Simulation summary

AsP5 in Cm, no. 8 (absolute temperature 300 K) was studied in r2SCAN+rVV10, where its single-grain lattice thermal conductivity κl (a axis, 100 nm grain) equals 1.6 W/(m K), its κL along b in a single 100 nm grain equals 28 W/(m K) and its intragrain lattice thermal conductivity along c for a grain size of 100 nm equals 3.0 W/(m K).
Within HSE06 + SOC, holes in TiAs2O7 in C2/c is found to have an absolute Seebeck coefficient S(T = 900 K) at doping level N = 1e+18 cm⁻³ of 801 μV/K, an absolute Seebeck coefficient S(T = 900 K) at doping level N = 1e+19 cm⁻³ of 603 μV/K, an absolute Seebeck coefficient S(T = 900 K) at doping level N = 1e+20 cm⁻³ of 405 μV/K and an absolute Seebeck coefficient S(T = 900 K) at doping level N = 1e+21 cm⁻³ of 210 μV/K.
Within r2SCAN + SOC, hole-type charge carriers in Ag2GeTe2Se in Cmc2_1, no. 36 (remark: The undoped crystal's own electrons and holes change the coefficient by 10 μV/K or more up to 10¹⁸ per cm³ at 300 K, up to 10¹⁹ at 600 K and up to 10²⁰ at 900 K, and the second set's often at heavier doping and lower temperature too. Those values, of which some even have their sign reversed, hang on the gap, and on giving electrons and holes the same relaxation time. r2SCAN usually makes a gap too narrow. HSE06 gives these bands a gap of 0.53 eV) is found to have an absolute Seebeck coefficient S(T = 900 K) at doping level N = 1e+18 cm⁻³ of -69 μV/K, an absolute Seebeck coefficient S(T = 900 K) at doping level N = 1e+19 cm⁻³ of -31 μV/K, an absolute Seebeck coefficient S(T = 900 K) at doping level N = 1e+20 cm⁻³ of 207 μV/K and an absolute Seebeck coefficient S(T = 900 K) at doping level N = 1e+21 cm⁻³ of 114 μV/K.
Within r2SCAN + SOC, Y2MgSe4 spinel is found to have an intrinsic Seebeck coefficient at 900 K of -409 μV/K.
Within r2SCAN + SOC, Sb2OSe2 in C2/m, no. 12 (remark: The undoped crystal's own electrons and holes change the coefficient by 10 μV/K or more up to 10¹⁹ per cm³ at 900 K, and the second set's often at heavier doping and lower temperature too. Those values, of which some even have their sign reversed, hang on the gap, and on giving electrons and holes the same relaxation time. r2SCAN usually makes a gap too narrow. HSE06 gives these bands a gap of 1.35 eV) is found to have an intrinsic carrier conc. (T = 600 K) of 1.1e+16 cm⁻³ and an intrinsic carrier conc. (T = 900 K) of 6.1e+17 cm⁻³.
Within r2SCAN + SOC, electrons in Sr3Nb2O8 in R-3m is found to have an absolute Seebeck coefficient S(T = 300 K) at doping level N = 1e+18 cm⁻³ of -393 μV/K, an absolute Seebeck coefficient S(T = 300 K) at doping level N = 1e+19 cm⁻³ of -203 μV/K, an absolute Seebeck coefficient S(T = 300 K) at doping level N = 1e+20 cm⁻³ of -64 μV/K and an absolute Seebeck coefficient S(T = 300 K) at doping level N = 1e+21 cm⁻³ of -43 μV/K.
CrP in Pnma was studied in r2SCAN, where its Cr RMS displacement per axis at 298 K equals 0.063 angstrom and its P RMS displacement per axis at 298 K equals 0.067 angstrom.
YPd2Sb in Fm-3m was studied in HSE06 + SOC, where its S (undoped, τ ∝ 1/DOS, 300 K) equals -11 μV/K, its S (undoped, τ ∝ 1/DOS, 600 K) equals -2 μV/K and its S (undoped, τ ∝ 1/DOS, 900 K) equals 3 μV/K.
Within r2SCAN+rVV10, CaBi2O4 in C2/m, no. 12 (absolute temperature 600 K) is found to have a phonon frequency below which 50% of the heat is carried for a grain size of 100 nm of 63 1/cm and a phonon frequency below which 90% of the heat is carried for a grain size of 100 nm of 274 1/cm.
Within HSE06 + SOC, electrons in BaCa2P2 in P-3m1 is found to have an absolute Seebeck coefficient S(T = 300 K) at doping level N = 1e+18 cm⁻³ of -528 μV/K, an absolute Seebeck coefficient S(T = 300 K) at doping level N = 1e+19 cm⁻³ of -332 μV/K, an absolute Seebeck coefficient S(T = 300 K) at doping level N = 1e+20 cm⁻³ of -150 μV/K and an absolute Seebeck coefficient S(T = 300 K) at doping level N = 1e+21 cm⁻³ of -40 μV/K.
Within HSE06, CaP2S6 in C2/c, no. 15 is found to have a high-frequency dielectric constant of 4.76, a n of 2.18, a birefringence of 0.152, an electronic zero-frequency reflectivity R(0) of 0.138 and an electronic contribution to the polarizability of 28.5 Å³ per formula unit.
A-site-ordered perovskite SmCu3Fe4O12 was studied in r2SCAN+U, where its volume per atom equals 10 Å^3/atom. As measured, SmCu3Fe4O12 (Im-3) has a volume of 10.03 Å³/atom (100 K, diffraction).
Within r2SCAN, Cu3NbSe2S2 in Cmm2, no. 35 is found to have a C44 of 20.3 GPa, a C55 of 20.0 GPa and a C66 of 37.6 GPa.
Within r2SCAN+rVV10 and r2SCAN, Zn2Sn2SbP3 in C2, no. 5 is found to have an electron Fröhlich parameter αe of 0.067, an electron polaron binding energy Ep of 2.5 meV, an electron polaron mass of 0.084 m0, a hole Fröhlich parameter αh of 0.128, a hole polaron stabilization energy of 4.8 meV and a mean longitudinal optical phonon energy of 37 meV.
Within r2SCAN, layered perovskite NaYTiO4 in Pbcm, no. 57 is found to have a Ti–O nearest-neighbor distance of 1.74 angstrom, an Y–O nearest-neighbor distance of 2.17 angstrom and a Na–O nearest-neighbor distance of 2.28 angstrom.
Within r2SCAN, LaYCu2O2Se2 in P4mm, no. 99 is found to have a C11 of 178 GPa, a C12 of 48.5 GPa, a C13 of 58.4 GPa, a C33 of 107 GPa, a C44 of 18.3 GPa and a C66 of 45.5 GPa.
TlNdSe2 in R-3m (at 300 K) was studied in r2SCAN+rVV10, where its heat-carrier mean free path (median) equals 8.0 nm, its median vg (heat carriers) equals 1.6 km s⁻¹ and its median lifetime of heat-carrying phonons equals 6.5 ps.
Within r2SCAN, YTiPt6 in P4/mmm, no. 123 is found to have an energy below which phonons contribute half of the electrical resistivity at 77 K of 12 meV.
Cu2MnGeTe2S2 in C2 (at 300 K) was studied in r2SCAN, where its heat-carrier mean free path (median) equals 110 nm, its median vg (heat carriers) equals 2.1 km s⁻¹ and its median lifetime of heat-carrying phonons equals 42 ps.
BaAg2Se2 in P-3m1, no. 164 was studied in r2SCAN + SOC (remark: The undoped crystal's own electrons and holes change the coefficient by 10 μV/K or more up to 10¹⁸ per cm³ at 900 K, and the second set's often at heavier doping and lower temperature too. Those values hang on the gap, and on giving electrons and holes the same relaxation time. r2SCAN usually makes a gap too narrow. HSE06 gives these bands a gap of 1.50 eV), where its intrinsic Seebeck coefficient along the a axis at 600 K equals -587 μV/K, its intrinsic Seebeck coefficient along the a axis at 900 K equals -392 μV/K, its Seebeck tensor component Scc at 600 K without doping equals -621 μV/K and its Seebeck tensor component Scc at 900 K without doping equals -396 μV/K.
Y2Se2S in Immm (at 600 K) was studied in r2SCAN+rVV10, where its frequency at 50% cumulative lattice thermal conductivity equals 56 1/cm and its frequency at 90% cumulative lattice thermal conductivity equals 132 1/cm.
TiP-type HfP in P63/mmc was studied in r2SCAN, where its a-axis plasma energy equals 3.7 eV and its plasma energy along the c axis equals 2.5 eV.
Hole-type charge carriers in Ca3CoScO6 in R-3c, no. 167 was studied in r2SCAN+U + SOC, where its absolute Seebeck coefficient S(T = 600 K) at doping level N = 1e+18 cm⁻³ equals 752 μV/K, its absolute Seebeck coefficient S(T = 600 K) at doping level N = 1e+19 cm⁻³ equals 554 μV/K, its absolute Seebeck coefficient S(T = 600 K) at doping level N = 1e+20 cm⁻³ equals 358 μV/K and its absolute Seebeck coefficient S(T = 600 K) at doping level N = 1e+21 cm⁻³ equals 181 μV/K.
Within r2SCAN, Ag2SnSiS4 in Pmn2_1, no. 31 is found to have a C44 of 4.6 GPa, a C55 of 15.8 GPa and a C66 of 10.8 GPa.
Mobile electrons in AgBiCr2O8 in I-4, no. 82 was studied in r2SCAN + SOC (remark: The undoped crystal's own electrons and holes change the coefficient by 10 μV/K or more up to 10¹⁸ per cm³ at 900 K, and the second set's often at heavier doping and lower temperature too. Those values hang on the gap, and on giving electrons and holes the same relaxation time. r2SCAN usually makes a gap too narrow. HSE06 gives these bands a gap of 2.28 eV), where its absolute Seebeck coefficient S(T = 300 K) at doping level N = 1e+18 cm⁻³ equals -679 μV/K, its absolute Seebeck coefficient S(T = 300 K) at doping level N = 1e+19 cm⁻³ equals -481 μV/K, its absolute Seebeck coefficient S(T = 300 K) at doping level N = 1e+20 cm⁻³ equals -288 μV/K and its absolute Seebeck coefficient S(T = 300 K) at doping level N = 1e+21 cm⁻³ equals -116 μV/K.
Mg2InMoO6 in P1, no. 1 was studied in r2SCAN+U, where its first moment of the normalized magnesium partial phonon density of states equals 323 1/cm, its first moment of the normalized indium partial phonon density of states equals 171 1/cm, its first moment of the normalized molybdenum partial phonon density of states equals 256 1/cm and its first moment of the normalized oxygen partial phonon density of states equals 438 1/cm.
ScSe2 in C2/m, no. 12 was studied in r2SCAN, where its vibrational frequency with the highest IR intensity equals 200 1/cm, its absolute infrared intensity of the most intense band equals 707 km/mol, its IR intensity summed over all modes equals 1480 km/mol and its max. polar LO freq. equals 302 1/cm.
Within r2SCAN, gallium phosphide in P4_2/mnm, no. 136 is found to have a first moment of the normalized gallium partial phonon density of states of 177 1/cm and a first moment of the normalized phosphorus partial phonon density of states of 312 1/cm.
cobalt antimonate in P-31m, no. 162 was studied in r2SCAN+U, where its specific heat at constant volume at 298 K equals 0.410 kJ/(kg K).
Within r2SCAN+rVV10, YInTeSe in R3m, no. 160 (absolute temperature 300 K) is found to have a κL of 0.94 W/(m K), a κL (isotopically pure) of 0.94 W/(m K), a lattice thermal conductivity at a grain size of 100 nm of 0.73 W/(m K), a phonon thermal diffusivity Dph of 0.72 mm²/s, a volumetric specific heat at constant volume of 1.30 MJ/(m³ K) and a heat-capacity-weighted relative anharmonic linewidth (% of phonon frequency) of 4.3.
Within r2SCAN + SOC, electrons in SnIrS in P21/c (remark: The undoped crystal's own electrons and holes change the coefficient by 10 μV/K or more up to 10¹⁹ per cm³ at 600 K and up to 10²⁰ at 900 K, and the second set's often at heavier doping and lower temperature too. Those values, of which some even have their sign reversed, hang on the gap, and on giving electrons and holes the same relaxation time. r2SCAN usually makes a gap too narrow. HSE06 gives these bands a gap of 0.70 eV) is found to have an absolute Seebeck coefficient S(T = 900 K) at doping level N = 1e+18 cm⁻³ of 49 μV/K, an absolute Seebeck coefficient S(T = 900 K) at doping level N = 1e+19 cm⁻³ of -41 μV/K, an absolute Seebeck coefficient S(T = 900 K) at doping level N = 1e+20 cm⁻³ of -286 μV/K and an absolute Seebeck coefficient S(T = 900 K) at doping level N = 1e+21 cm⁻³ of -147 μV/K.
Mobile electrons in KAlP4O12 in C2/m, no. 12 was studied in HSE06 + SOC, where its absolute Seebeck coefficient S(T = 900 K) at doping level N = 1e+18 cm⁻³ equals -560 μV/K, its absolute Seebeck coefficient S(T = 900 K) at doping level N = 1e+19 cm⁻³ equals -363 μV/K and its absolute Seebeck coefficient S(T = 900 K) at doping level N = 1e+20 cm⁻³ equals -176 μV/K.